Calculated properties

Within r²SCAN, orthorhombic SrPd2As2P2 (Immm) is found to have a cell volume per atom of 21.3 Å^3/atom.

BaIrAl2In2 (Pmc21) was studied in r²SCAN, where its cell volume per atom equals 23.7 Å^3/atom.

In the lab, CsNiI3 (P63/mmc) shows a volume of 36.41 Å³/atom (100 K, diffraction). hexagonal CsNiI3 (P63/mmc) was studied in r²SCAN (remark: not the ground state), where its cell volume per atom equals 38.8 Å^3/atom.

Within PBEsol, rhombohedral SrCa2Ni9 (R-3m) is found to have a cell volume per atom of 14.2 Å^3/atom.